* ZrTeSe2 (space group Pm): HSE06 N_v*K* for holes (HSE06) 3.9, hole mass m_h along the lowest-mass direction with the HSE06 hybrid functional 0.22 m_e, HSE06 hole effective mass along the heaviest direction 3.64 m_e, min[E_VB1(k) − E_VB2(k)] for the top two valence bands near the VBM (HSE06) 0.07 eV, assured hole Fermi surface complexity factor (HSE06) 3.9, assured HSE06 hole DOS effective mass 1.33 m_e
* trigonal Li3Zn5Al3 (space group P3m1): r2SCAN net magnetization 0.00 μB/atom
* delafossite CuScO2 (space group R-3m): r2SCAN calculated energy band gap 2.47 eV [experiment: optical gap = 3.88 eV (3-layer polytype, powder, UV-vis absorption spectra)]
* CsBa5Ta4Nb2O18 (space group P4/mmm): r2SCAN calculated energy band gap 0.00 eV
* monoclinic Nb4C3O2 (space group C2/m): linear response in r²SCAN λ 0.58
* orthorhombic Rb2NaSbSe2S2 (space group Fmm2): r²SCAN+rVV10 volume 29.8 Å³ per atom
* rhombohedral LiRuAlH6 (space group R3): r²SCAN with the gap of HSE06, with independent particles maximum principal index of refraction at λ = 450 nm 2.25
* Li3SnTe (space group P4/nmm): PBEsol ρ_calc 4.13 g/cm^3, formation energy ΔE_cp relative to the most competing phases 54 meV atom⁻¹, DOS at E_F 0.15 per eV per atom
* Ruddlesden-Popper Ba2SnO4 (space group I4/mmm), bands: hse06, direction: fastest, kelvin: 300, field: 100, length: 50, height: 2.16: ensemble Monte Carlo (on r²SCAN's valleys corrected by HSE06, with an input set by hand) (remark: with an input chosen by hand) electron peak velocity v_peak 1.68 10⁷ cm/s, electric field to reach 90% of the maximum electron drift velocity 450 kV/cm, electric field at peak electron drift velocity 680 kV/cm, percentage fall in electron velocity from its maximum on doubling the field 20 %, v_drift (electrons, F = 100 kV/cm) 0.63 10⁷ cm/s, average energy per electron in an electric field of 100 kV/cm 0.047 eV
* monoclinic InGa2N3 (space group Cc): r²SCAN+rVV10 max. principal κ_L (300 K, BTE, r2SCAN) 67.64 W/m·K, increase in lattice thermal conductivity on isotopic purification at 300 K (dispersion-corrected r2SCAN) 6.6 %
* cubic Dy2IrAg (space group Fm-3m): r2SCAN ρ_calc 12.22 g/cm^3, formation energy ΔE_cp relative to the most competing phases 19 meV atom⁻¹, DOS at E_F 0.54 per eV per atom
* tetragonal CaScAg2 (space group P4/mmm): PBEsol ρ_calc 5.77 g/cm^3, formation energy ΔE_cp relative to the most competing phases 12 meV atom⁻¹, DOS at E_F 0.79 per eV per atom
* monoclinic Hf2Te (space group C2/m): r2SCAN net magnetization 0.00 μB/atom
* CrIr2O6 (space group P42/mnm), double counting: following, bands: r2scan, kelvin: 600: r²SCAN+DMFT at 600 K sensitivity of the electrical resistivity to a factor-of-ten decrease in the assumed scattering rate 37 %, DMFT power factor in the paramagnetic state at 600 K 0.0 μW/(cm K²), κ_e(600 K) from paramagnetic DMFT 5.8 W/m·K
* MgHgCd2S4 (space group I-42m): Boltzmann equation in r²SCAN+rVV10 off-diagonal share of the lattice thermal conductivity at 300 K from r2SCAN Boltzmann transport 5.27 %, highest-to-lowest directional ratio of lattice thermal conductivity κ_l at 300 K obtained by solving the BTE with r2SCAN force constants 1.28, lowest directional κ_L at 300 K (r2SCAN, phonon BTE) 1.64 W/m·K, average phonon broadening relative to mode frequency at 300 K from the BTE with the r2SCAN functional 1.91 %, r²SCAN+rVV10 κ_l,avg at T = 300 K 2 W/m·K
* monoclinic Na2BiSbSe4 (space group P2_1/c): r2SCAN elastic shear modulus 22 GPa, modulus of elasticity 51 GPa
* Na2PbNiO4 (space group C2/c): r2SCAN calculated energy band gap 0.86 eV
* orthorhombic Sm3Os (space group Pnma): r2SCAN ρ_calc 9.41 g/cm^3, formation energy ΔE_cp relative to the most competing phases -10 meV atom⁻¹, DOS at E_F 0.74 per eV per atom
* cubic Li2CdSi (space group F-43m), (311) facet: r²SCAN+rVV10 (remark: perhaps lowered by a distortion) surface energy σ 0.91 J m-2
* YScSe2 (space group Fd-3m): r2SCAN calculated energy band gap 0.00 eV
* Ti4CN3 (space group R-3m): r2SCAN electrical resistivity of a square nanowire 8 nm wide at 300 K (r2SCAN, with any SOC correction) 26.9 uOhm cm, electron transport relaxation time τ_tr at 300 K (Drude model, r2SCAN, incl. any SOC correction) 6.7 fs, phonon-limited resistivity at 77 K from the Ziman formula (r2SCAN, including any spin-orbit correction) 1.18 uOhm cm, plasma frequency ω_p (r²SCAN, with any spin-orbit correction) 6.33 eV, (1/ρ)(dρ/dT) of the phonon-limited resistivity at 300 K in r2SCAN with any SOC correction 0.454 % per K, ratio of the resistivity along the least conductive direction to that along the most conductive 1.21
* rhombohedral PbNiMn2O6 (space group R-3), double counting: following, bands: r2scan, kelvin: 600, wavelength: 633: r²SCAN+DMFT at 600 K with no U on the anions, paramagnetic, at long wavelengths DMFT refractive index n in the long-wavelength limit 2.42
* tetragonal LuNiZnGe2 (space group I-4m2), (103) facet, no spin: PBEsol surface energy σ 0.98 J m-2
* W6Mo4Tc3Al (space group P4/mmm), (001) surface: PBEsol surface energy σ 2.68 J m-2